Calculations on SnGe2SiO8 (C2/m) (+0.5% biaxial strain in the (001) plane) with MS2 yield an average volume per atom of 10 A^3/atom.

Calculations on AlLuLa₂O₆ (Pm, #6) with DFT (PBEsol) yield an average volume per atom of 16 A^3/atom.

With PET-OMAD-S (machine-learned potential), we obtain for paraelectric NbLiO₃ an average volume per atom of 11 A^3/atom. In the lab, it shows a volume of 10.29 Å³/atom (diffraction).

With DFT (PBEsol), we obtain for Zr4Al3C6 (P63/mmc) (-1% uniaxial strain along [11-20]) an average volume per atom of 12 A^3/atom.

With DFT (PBEsol), we obtain for ordered PtGe₀.₂₅Si₀.₇₅ (Pm, #6) ([100] axis strained uniaxially by -2%) an average volume per atom of 15 A^3/atom.

Calculations on Pb₂Ca (P6₃/mmc, #194) ((0001) plane strained biaxially by -2%) with DFT (LDA) yield an average volume per atom of 28 A^3/atom.

With GFN1-xTB (tight binding), we obtain for zinc-blende PbSe an average volume per atom of 37 A^3/atom. As measured, PbSe (Fm-3m) has a volume of 28.67 Å³/atom (298 K, diffraction).

Calculations on ordered Mg₀.₄Zn₀.₆O (Imm2, #44) ((010) plane strained biaxially by +3.6%) with MACE-MPA-0 (machine-learned potential) yield an average volume per atom of 13 A^3/atom.

With PET-OMat-S (machine-learned potential), we obtain for InSr₂SbS₆ (Pmm2, #25) an average volume per atom of 27 A^3/atom.

With EAM (force field), we obtain for TaAg3 (Pm-3m) (+3% uniaxial strain along [111]) an average volume per atom of 17 A^3/atom.

With PBE+U, we obtain for AlLiO₂ (R3̄m, #166) an average volume per atom of 10 A^3/atom. In experiments on AlLiO2 (P41212), the volume is 10.43 Å³/atom (345 K, diffraction).

Calculations on InGaSe2 (P3m1) with rev-vdW-DF2 yield an average volume per atom of 27 A^3/atom.

Calculations on Si2CGe (Pm) (-2.25% biaxial strain in the (001) plane) with DFT (PBEsol) yield an average volume per atom of 14 A^3/atom.

Calculations on cubic ZrBaO₃ (Pm3̄m, #221) with PET-OMat-S (machine-learned potential) yield an average volume per atom of 15 A^3/atom. In the lab, it shows a volume of 14.73 Å³/atom (diffraction).

Calculations on SnTiSr₂O₆ (I4/m, #87) with optB88-vdW yield an average volume per atom of 13 A^3/atom.

With vdW-DF-cx, we obtain for TiHf₅N₆ (P2/m, #10) an average volume per atom of 11 A^3/atom.

Calculations on ordered Hf₀.₅Zr₀.₅S₂ (P1̄, #2) (ordered C2/m structure with 33% unlike-atom pairs) with r2SCAN+D3(BJ) yield an average volume per atom of 22 A^3/atom.

With rVV10, we obtain for InB₅N₆ (P6̄m2, #187) an average volume per atom of 12 A^3/atom.

Calculations on ZrCo₂Si₆ (P3̄m1, #164) ((112̄0) plane strained biaxially by -2%) with DFT (PBE) yield an average volume per atom of 14 A^3/atom.

With DFT (PBEsol), we obtain for Al₇NiPt₂Ru₄ (P4mm, #99) (at p = 4 GPa) an average volume per atom of 13 A^3/atom.

With SevenNet-l3i5 (machine-learned potential), we obtain for ordered Mg₀.₅Zn₀.₅O (P4̄m2, #115) an average volume per atom of 12 A^3/atom.

Calculations on GaScMgO₄ (R3m, #160) ([0001] axis strained uniaxially by +4.5%) with DFT (LDA) yield an average volume per atom of 11 A^3/atom.

Calculations on InSc₂Y₃Sb₆ (P3m1, #156) with DFT (r2SCAN) yield an average volume per atom of 28 A^3/atom.

Calculations on CoIrSi₄ (R3̄m, #166) (at p = 1.5 GPa) with CHGNet 0.3.0 (machine-learned potential) yield an average volume per atom of 14 A^3/atom.